Simulation summary

[GGA-PBE] RbHoSe2 (R-3m): energy of formation = -1.74 eV per atom
[HSE] BiCuP2Se6 (P-31c): computed band gap = 1.72 eV [measured: band gap 1.2 eV (powder, 295 K, diffuse reflectance)]
[r²SCAN] Pt8B (Fm-3m): volume = 14.7 Å³ per atom
[r²SCAN] BaSr2As2 (P-3m1): net moment = 0.00 μB per atom
[r²SCAN] MnAs2O7 (C2): density = 4.54 g/cm³, energy above competing phases = 18 meV/atom, cohesive energy = 4.32 eV/atom
[r²SCAN] Gd3MgN (Pm-3m): net moment = 4.54 μB per atom
[r²SCAN] Bi4Co3MnO12 (P1): energy of formation = -1.34 eV per atom
[r2SCAN+U] Sr2VO4 (I4/mmm), species: O2: energy to give off O2 = 8.70 eV per molecule, mass that the first step gives off as O2 = 2.8 %